Calculated properties

According to OFR2, tetragonal AlMg2Zr2 (space group I4/mmm) has an average volume per atom of 20.7 A^3/atom.
At the vdW-DF2 level, NiPt3Si8 (space group Pm-3m) shows an average volume per atom of 17.3 A^3/atom.
According to HSE03, HfPtZn (space group Cmcm) (remark: without LO-TO splitting) has a highest optical phonon frequency at Γ of 221 cm^-1.
Experimentally, Fe2P (P-62m) has a volume of 11.46 Å³/atom (295 K, diffraction). According to SevenNet-l3i5 (machine-learned potential), Fe2P (space group I4/mcm) has an average volume per atom of 11.3 A^3/atom.
According to r2SCAN+D3(BJ), trigonal STeV (space group P3m1) has a net magnetic moment μ of 0.47 μB per atom.
At the GFN1-xTB (tight binding) level, rhombohedral ordered Ga0.75Al0.25As0.75Sb0.25 (space group R3m) (remark: without LO-TO splitting) shows a highest optical phonon frequency at Γ of 311 cm^-1.
According to LDA, cubic BCo3Hf (space group Pm-3m) (remark: doubtful: the average over energy may be far from the value at the Fermi level itself, and can even change the other way) has a DOS within ~0.2 eV of EF of 0.269 states/eV per atom.
According to PBEsol, InBN2 (space group P-4m2) (at 4.5 GPa) has an average volume per atom of 9.7 A^3/atom.
At the PBEsol level, cubic Ag2CaLa (space group Fm-3m) shows an average volume per atom of 25.3 A^3/atom.
According to r2SCAN+SOC, tetragonal MoTi2Zn3 (space group P4/mmm) has a heat of formation of -0.11 eV/atom.
As measured, unstrained CuInSe2 (I-42d) has a highest zone-centre phonon of 212 cm⁻¹ (unpolarised far-infrared reflectivity). At the PBEsol level, CuAu-type copper indium selenide ((001) in-plane biaxial strain of -1.5%) (remark: without LO-TO splitting) shows a highest optical phonon frequency at Γ of 213 cm^-1.
At the HSEsol level, rhombohedral As2Ba3H3SbZn3 (space group R3) shows a lowest ω_opt(Γ) (< 0 if imaginary) of 75.37 cm^-1.
At the HSE06 level, orthorhombic AgAlSSe (space group I2_12_12_1) shows a calculated energy band gap of 2.67 eV.
At the r²SCAN level, orthorhombic AsGa2O8Ta (space group Cmmm) ((010) in-plane biaxial strain of -2.4%) shows an E_strain of 24.83 meV atom⁻¹ and a mean biaxial stress (tension positive) of -17.05 GPa.
At the r²SCAN level, orthorhombic GaHf3Rh6Zn2 (space group Immm) shows an average volume per atom of 15.2 A^3/atom.
At the CAM-B3LYP level, tetragonal AlCaGaS4 (space group P4/nbm) shows an average volume per atom of 22.7 A^3/atom.
According to EAM (force field), Heusler AlCo2Ti (+2% strain applied along the [110] axis) (remark: doubtful) has a lowest ω_opt(Γ) (< 0 if imaginary) of 167.7 cm^-1.
At the PBEsol+SOC level, Lu2MnCo2 (space group Immm) shows a DOS within ~0.2 eV of EF of 1.013 states/eV per atom, a maximum local spin moment of 2.182 μB and a maximum magnitude of the site-projected orbital moment of 0.011 μB.
According to r²SCAN, rhombohedral As5BGa3In (space group R3m) has an average volume per atom of 22.1 A^3/atom.
According to EAM (force field), monoclinic Ag2AlAu2 (space group C2/m) (remark: doubtful: the cell and its end members may not have kept one structure) has a mixing enthalpy with respect to I4/m Au4Al and I4/m Ag4Al of -32.00 meV atom⁻¹.
According to PBEsol, AgInRuH6 (space group P312) (remark: without LO-TO splitting) has a highest optical phonon frequency at Γ of 1817 cm^-1.
According to LDA, tetragonal Al2CS (space group P-4m2) has an average volume per atom of 14.8 A^3/atom.
At the HSE06 level, LaAuSi (space group I-4m2) shows a calculated energy band gap of 0.00 eV.
At the PET-OMAD-S (machine-learned potential) level, MgSnTe2 (space group R-3m) shows a heat of formation of -0.55 eV/atom.